First-principles data

Ca1 Mg1 O6 Ti2 [P4₂mc] was studied in r2SCAN, where its volume per atom equals 11 A^3/atom.
Within r2SCAN, Ca1 Cs2 Hf1 O4 [I4̄] is found to have a volume per atom of 22 A^3/atom.
Mg1 Pb1 Tm1 [I4/mmm] was studied in r2SCAN, where its volume per atom equals 25 A^3/atom.
Within LDA, PtO(SO4) [C2/c] is found to have a volume per atom of 12 A^3/atom.
Ge2 P2 S6 [P3] was studied in r2SCAN+D4, where its volume per atom equals 23 A^3/atom.
KCl3 [Pnnm] was studied in r2SCAN+rVV10, where its volume per atom equals 28 A^3/atom.
Within r2SCAN, Al1 Os3 Ru1 Si3 [R3] is found to have a volume per atom of 13 A^3/atom.
Within r2SCAN+rVV10, Na1 Sc4 Se5 [R3m] is found to have a volume per atom of 21 A^3/atom.
Br2 S1 Sn2 [P3̄m1] was studied in r2SCAN+rVV10, where its volume per atom equals 30 A^3/atom.
Within r2SCAN, C2 Ru1 Th2 [I4/mmm] is found to have a volume per atom of 18 A^3/atom.
Al1 Mg2 Tl1 [Fm3̄m] was studied in r2SCAN, where its volume per atom equals 22 A^3/atom.
Co2 Si2 Zr1 [I4/mmm] was studied in r2SCAN, where its volume per atom equals 13 A^3/atom.
Within r2SCAN+rVV10, Cr4Se5Br2 [C2/m] is found to have a volume per atom of 22 A^3/atom.
I5 Li1 Zn1 [C2] was studied in r2SCAN, where its volume per atom equals 45 A^3/atom.
Within r2SCAN+U, double perovskite La₂FeCrO₆ [R3̄] is found to have a volume per atom of 12 A^3/atom.
paraelectric lithium tantalate was studied in r2SCAN+rVV10, where its volume per atom equals 11 A^3/atom. Experiment gives LiTaO3 (R3c) a volume of 10.56 Å³/atom (diffraction).
Within r2SCAN, barium oxide [P6₃/mmc] is found to have a volume per atom of 25 A^3/atom.
Within r2SCAN, ordered NaTa₀.₅Nb₀.₅O₃ [P2₁/c] is found to have a volume per atom of 12 A^3/atom.
O2 Rb2 Zn1 [Cmcm] was studied in r2SCAN+rVV10, where its volume per atom equals 21 A^3/atom. As measured, O2 Rb2 Zn1 (P21/c) has a volume of 21.15 Å³/atom (diffraction).
Within r2SCAN, Li1 Mg1 Ni1 Si1 [F4̄3m] is found to have a volume per atom of 13 A^3/atom.
Ca3 N1 P1 [R3̄] was studied in optB88-vdW, where its volume per atom equals 23 A^3/atom. Measurements on Ca3 N1 P1 (Pm-3m) find a volume of 21.16 Å³/atom (diffraction).
In4 Ni1 Sr1 [Cmcm] was studied in r2SCAN+rVV10, where its volume per atom equals 23 A^3/atom.
ordered GaGe₀.₅Si₀.₅S [P2₁/m] was studied in HSE06, where its volume per atom equals 23 A^3/atom.
B1 H4 Pa1 Y2 [R3m] was studied in r2SCAN, where its volume per atom equals 14 A^3/atom.